DFT (PBE) run on Mn2SSe (space group R-3m, rhombohedral), AFM, alternating (0001) planes finished: cell volume per atom = 18 Å³ per atom
MACE-MPA-0 (machine-learned potential) run on Li2ZnSnS4 (space group I-4) finished: cell volume per atom = 22 Å³ per atom
DFT (PBEsol) run on Mg4GeSiO8 (space group P3m1, trigonal), uniaxially strained by -1.6% along [0001] finished: average lateral strain = 0.436 %
DFT (PBE) run on BiTe (space group R-3m), +1% biaxial strain in the (0001) plane finished: DOS near EF (about ±0.2 eV) = 0.657 states/eV per atom, strain energy per atom = 1.474 meV per atom, mean biaxial stress (tension positive) = 0.691 GPa
DFT (PBEsol) run on VCoSi (space group F-43m, cubic) (remark: without LO-TO splitting) finished: highest-frequency Γ mode without LO–TO splitting = 374 1/cm
CHGNet 0.3.0 (machine-learned potential) run on LaMnZn2 (space group P4/mmm, tetragonal), uniaxially strained by -2% along [100] finished: cell volume per atom = 20 Å³ per atom
DFT (PBEsol) run on Ta2AsP (space group P-6m2, hexagonal), uniaxially strained by +1% along [11-20] finished: cell length a = 3.327 angstrom, cell length c = 6.759 angstrom, calculated density = 11.92 g/cm3, avg. NN distance rNN = 2.538 angstrom, min. As–1NN distance = 2.605 angstrom, first-shell As bond distance (max.) = 2.609 angstrom
rev-vdW-DF2 run on CdSn3O4 (space group P4mm, tetragonal), using the MgSn3O4 cell parameters (remark: doubtful: the gap is so narrow that the bands may be inverted) finished: harmonic average of the effective mass of holes over crystal directions = 0.765 m_e
DFT (PBEsol) run on wurtzite AlSb (space group P63mc) finished: theoretical energy gap = 1.0 eV; vs lab value: AlSb (F-43m): band gap 1.62 eV (300 K)
DFT (PBE) run on KScZr2O6 (space group P4/mmm, tetragonal) (remark: without LO-TO splitting) finished: highest-frequency Γ mode without LO–TO splitting = 807 1/cm
rev-vdW-DF2 run on MoSnSe4 (space group P-6m2, hexagonal) finished: formation energy per atom = -0.3 eV per atom
DFT (PBE) run on Pb3CGe2 (space group P3m1, trigonal) finished: DOS near EF (about ±0.2 eV) = 0.278 states/eV per atom, G_VRH = 18.01 GPa, E_Hill = 47.22 GPa, C11 = 64.45 GPa, C12 = 30.83 GPa, C13 = 26.07 GPa
r2SCAN meta-GGA run on fcc Th, starting from the I4/mmm structure finished: calculated density = 12.04 g/cm3, avg. NN distance rNN = 3.564 angstrom, cell length a = 5.040 angstrom, minimum Th–neighbor distance d_min = 3.564 angstrom; vs lab value: density 11.694 g/cm³ (cubic, 298 K), a = 5.09 Å (293 K)
r2SCAN meta-GGA run on Ti3PtPd2Ge3 (space group Amm2, orthorhombic) finished: DOS near EF (about ±0.2 eV) = 0.472 states/eV per atom
r2SCAN meta-GGA run on MgCdSn2O6 (space group Cm, monoclinic), uniaxially strained by -3% along [100] (remark: doubtful) finished: harmonic average of the effective mass of holes over crystal directions = 4.802 m_e
r2SCAN meta-GGA run on Zr2S2SeTe, sheet finished: conduction band minimum below the vacuum level = 5.4 eV
MACE-MPA-0 (machine-learned potential) run on GaBNAs (space group P3m1), on the lattice of GaBNP finished: minimum optical phonon frequency ω_min at the Γ point (imaginary modes negative) = 106.0 1/cm
DFT (PBE) run on ScTaO4 (space group I-4m2, tetragonal) finished: average electron effective mass = 0.49 m_e
DFT-LDA run on fluorite-type MgF2 finished: theoretical direct band gap = 6.537 eV; vs lab value: MgF2 (P42/mnm): band gap 12.0 eV
HSE06@PBE run on 2H-PbI2 (space group P-3m1, trigonal), (0001) biaxial strain, ε = -1.2% finished: theoretical energy gap = 2.8 eV; vs lab value: unstrained PbI2 (P-3m1): band gap 2.5 eV (earlier measurements by other methods)
r2SCAN meta-GGA run on Si5C4Ge (space group Imm2, orthorhombic), uniaxially strained by -1% along [010] finished: DOS near EF (about ±0.2 eV) = 0.069 states/eV per atom, strain energy per atom = 1.239 meV per atom, uniaxial tensile stress (negative in compression) = -3.395 GPa
DFT (PBEsol) run on PtTl4 (space group Im-3m) (remark: doubtful) finished: DOS near EF (about ±0.2 eV) = 0.623 states/eV per atom
PET-OMat-S (machine-learned potential) run on InB2N3 (space group P3m1, trigonal) finished: C44 = 103.6 GPa, isotropic Poisson ratio (VRH) = 0.300, longitudinal sound velocity vl (polycrystalline) = 7.852 km s⁻¹, transverse elastic wave velocity in the polycrystal = 4.197 km s⁻¹, Debye characteristic temperature from elastic data = 673.4 K
DFT (PBE) run on SnSiO4 (space group P2_1, monoclinic) finished: cell volume per atom = 18 Å³ per atom
DFT (PBEsol) run on BaY2CoO5 (space group Immm, orthorhombic) finished: formation energy per atom = -2.8 eV per atom
DFT (PBEsol) run on CoPtGeSi (space group Pmn2_1, orthorhombic) finished: calculated density = 10.65 g/cm3, avg. NN distance rNN = 2.344 angstrom, cell length a = 3.487 angstrom, lattice parameter b = 5.312 angstrom, cell length c = 5.973 angstrom, mean bond length between the Pt site and its 10 nearest neighbours = 2.608 angstrom
PET-MAD-S 1.6 (machine-learned potential) run on In3AlP2Sb2 (space group Amm2, orthorhombic) finished: formation energy per atom = -0.3 eV per atom
SevenNet-l3i5 (machine-learned potential) run on Rb3Na2Br5 (space group I4/mmm, tetragonal), at 4 gigapascals finished: cell volume per atom = 31 Å³ per atom
AM05 run on TaWSi4 (space group Cmmm, orthorhombic), uniaxially strained by -2.25% along [001] finished: DOS near EF (about ±0.2 eV) = 0.241 states/eV per atom
SevenNet-l3i5 (machine-learned potential) run on CoPt3Ge4 (space group Pm) finished: bulk modulus B0 = 141 GPa
DFT (PBEsol) run on 3C-SiC (space group F-43m) finished: theoretical direct band gap = 4.459 eV; vs lab value: smallest direct gap 6.0 eV (3C, 298 K)
DFT (PBEsol) run on marcasite-type OsP2 (space group Pnnm, orthorhombic), uniaxially strained by -1% along [100] (remark: without LO-TO splitting) finished: highest-frequency Γ mode without LO–TO splitting = 540 1/cm